Computed values

## Ti₂Ag (space group I4/mmm)
LDA results
remark: without LO-TO splitting
top zone-centre optical mode: 301 cm⁻¹

## Zr2Ni (space group I4/mcm), at 6 GPa
EAM (force field) results
remark: without LO-TO splitting
top zone-centre optical mode: 286 cm⁻¹

## CoZnCr₄O₈ (space group F4̄3m)
PET-OMat-S (machine-learned potential) results
remark: without LO-TO splitting
top zone-centre optical mode: 647 cm⁻¹

## SrCuF3 (space group P2/m)
PET-MAD-S 1.6 (machine-learned potential) results
remark: doubtful: it relaxed to a cell whose proportions differ from the given one's by over 8%; without LO-TO splitting
top zone-centre optical mode: 571 cm⁻¹

## wurtzite ZnTe (space group P63mc)
PBE+D3(BJ) results
remark: without LO-TO splitting
top zone-centre optical mode: 187 cm⁻¹
observed: ZnTe (zinc blende, F-43m): highest zone-centre phonon = 177 cm⁻¹ (single crystal, 300 K, off-resonance Raman)

## ZnIn₂GeO₆ (space group I4/m)
MACE-MPA-0 (machine-learned potential) results
remark: without LO-TO splitting
top zone-centre optical mode: 819 cm⁻¹

## InFeSe₂ (space group I4/mcm)
MACE-MPA-0 (machine-learned potential) results
remark: without LO-TO splitting
top zone-centre optical mode: 277 cm⁻¹

## ordered Mg₀.₅Zn₀.₅Se (space group P6₃mc)
LDA results
remark: without LO-TO splitting
top zone-centre optical mode: 335 cm⁻¹

## PbSi3Ge4 (space group P-4m2)
MACE-MPA-0 (machine-learned potential) results
remark: without LO-TO splitting
top zone-centre optical mode: 305 cm⁻¹

## InGa2As3 (space group Imm2), +1.5% uniaxial strain along [001]
PBE results
remark: without LO-TO splitting
top zone-centre optical mode: 244 cm⁻¹

## MgGeN2 (space group R3m), -1% biaxial strain in the (0001) plane
LDA results
remark: doubtful; without LO-TO splitting
top zone-centre optical mode: 849 cm⁻¹

## InBSb₂ (space group P4̄m2), -1% isotropic strain within the (001) plane
PBE results
remark: without LO-TO splitting
top zone-centre optical mode: 479 cm⁻¹

## Fe₉Pt₂Co (space group P4/mmm)
PET-OMat-S (machine-learned potential) results
remark: without LO-TO splitting
top zone-centre optical mode: 277 cm⁻¹

## PbCd₅Se₆ (space group P3m1)
PET-OMAD-S (machine-learned potential) results
remark: without LO-TO splitting
top zone-centre optical mode: 195 cm⁻¹

## TiTa (space group Cmmm)
PET-OMAD-S (machine-learned potential) results
remark: without LO-TO splitting
top zone-centre optical mode: 187 cm⁻¹

## Ag₉InAuBi (space group P3m1)
PET-OMAD-S (machine-learned potential) results
remark: without LO-TO splitting
top zone-centre optical mode: 154 cm⁻¹